First-principles data

Crystal & Space group & System & Functional & Result & experiment \\
\hline
Tl2SnAs2Se6 & P-3 & - & r2SCAN+rVV10 & net magnetic moment 0.0 μB/atom & - \\
Hg1 Pb1 S1 Se1 & P3m1 & - & HSE06+D3 & calculated least direct gap 1.54 eV; energy above competing phases 42 meV/atom & - \\
Br3 Ca2 In1 S2 & C2/m & - & r2SCAN+rVV10 & density 3.51 g/cm³; energy above competing phases 48 meV/atom; cohesive energy 4.01 eV/atom & - \\
Tl7 Tm1 & Fm-3m & - & DFT (r2SCAN) & density 11.93 g/cm³; energy above competing phases 29 meV/atom; states at Fermi level 0.60 per eV per atom & - \\
Cd1 O4 Rb6 & P6₃mc & - & hybrid DFT (HSE06) & calculated band gap 2.7 eV & - \\
Ac1 Cl1 O2 Pb1 & Cmcm & - & DFT (r2SCAN) & volume 21 Å³/atom & - \\
ordered Mg₂.₅Hg₁.₅Ga & P4/mmm & - & r2SCAN, from the optical spectrum & plasma energy of the free electrons 9.22 eV & - \\
beryllium silicon nitride & Pmc2₁ & - & DFT (r2SCAN) & hole mass in the heaviest direction 5.76 mₑ; holes' distance to the next band at their edge 0.10 eV; electrons' least distance to the next band, among the states near their edge 1.99 eV; holes' least distance to the next band, among the states near their edge 0.05 eV & - \\
magnesium tin nitride & Pmc2₁ & - & hybrid DFT (HSE06) & volume 14 Å³/atom & - \\
zirconyl sulphate & Cmcm & - & r2SCAN+D4 & energy above competing phases 20 meV/atom & - \\
Cs3 Ta1 Te4 & I-43m & - & HSE06 with spin-orbit coupling & excess of the least direct gap over the band gap by HSE06 with spin-orbit coupling 0.00 eV; narrowing of HSE06's band gap by spin-orbit coupling 0.17 eV & - \\
H4 Pt1 Sr2 & I4/mmm & - & DFT (r2SCAN) & net magnetic moment 0.0 μB/atom & - \\
L12 LaSn3 & Pm-3m & - & r2SCAN+rVV10 & net magnetic moment 0.0 μB/atom & - \\
Cu1 Sc1 Si1 & P4/nmm & - & DFT (r2SCAN) & density 4.75 g/cm³; energy above competing phases 36 meV/atom; cohesive energy 4.86 eV/atom; states at Fermi level 0.32 per eV per atom & Cu1 Sc1 Si1 (TiNiSi type, Pnma): density 4.81 g/cm³ (X-ray density, X-ray diffraction) \\
matlockite (PbClF) & P4/nmm & - & hybrid DFT (HSE06) & calculated band gap 4.6 eV & band gap 5.2 eV (single crystal, reflection spectroscopy) \\
Al1 Cu1 Li4 Si2 & P-4m2 & - & r2SCAN+rVV10 & volume 13 Å³/atom & - \\
γ-anhydrous calcium sulfate & P6₂22 & - & r2SCAN, of the electrons alone, at long wavelengths & refractive index 1.530; birefringence 0.067 & refractive index 1.505 (soluble anhydrite); CaSO4 (anhydrite, Cmcm): size of the birefringence 0.044 (single crystal, average value for the natural mineral) \\
LiZn4N3 & P3m1 & - & DFT (r2SCAN) & formation energy -0.1 eV/atom & - \\
Co1 H4 Sr2 & I4/mmm & - & DFT (r2SCAN) & largest atomic moment 0.27 μB; magnetisation 0.00 T; size of the spin polarisation at Fermi level 0.0 %; lead of parallel spins over the best other order -47 meV per magnetic atom & - \\
Ba1 Cd1 & Pm-3m & - & r2SCAN+rVV10 & net magnetic moment 0.0 μB/atom & - \\
Al1 B4 Nb1 & P6/mmm & - & DFT (r2SCAN) & formation energy -0.4 eV/atom & - \\
K1 Sb1 Zn1 & P6₃/mmc & temperature: 300 & PET-MAD & lattice thermal conductivity in its best direction at 300 K by the Boltzmann equation in a learned potential 4.75 W/(m K); lattice thermal conductivity in its worst direction at 300 K by the Boltzmann equation in a learned potential 1.20 W/(m K); ratio of the best direction's lattice thermal conductivity to the worst's at 300 K by the Boltzmann equation in a learned potential 3.96; mean lattice thermal conductivity with one isotope of each element at 300 K by the Boltzmann equation in a learned potential 3.64 W/(m K); mean width of the phonons, as a share of their frequency, at 300 K by the Boltzmann equation in a learned potential 1.7 %; free path beyond which half of the heat is carried at 300 K by the Boltzmann equation in a learned potential 23.8 nm & - \\
Na4Zr2Si3O12 & R-3c & - & DFT (r2SCAN) & net magnetic moment 0.0 μB/atom & - \\
Ge2 Lu3 Ni1 Zn3 & P-62m & - & DFT (r2SCAN) & phonon-limited resistivity at 300 K along the best direction in r2SCAN 38.68 μΩ cm; ratio of the highest to the lowest resistivity by direction in r2SCAN 1.41; phonon-limited resistivity at 77 K by Ziman's formula in r2SCAN 8.63 μΩ cm; rise of the phonon-limited resistivity with temperature at 300 K in r2SCAN 0.35 % per K; Drude lifetime of the electrons at 300 K in r2SCAN 11.1 fs; plasma energy in r2SCAN 3.03 eV & - \\